DFT results

[r2SCAN] Cs4TeS5 [#1]: volume per atom = 36 Å³ per atom
[r2SCAN+rVV10] Pb2SnCl6 [P212121]: volume per atom = 26 Å³ per atom
[r2SCAN] PaGeSb [#129]: volume per atom = 25 Å³ per atom
[r2SCAN] L12 HfPt3 [#221]: volume per atom = 16 Å³ per atom [lab value: HfPt3 (P63/mmc): volume = 15.83 Å³/atom (diffraction)]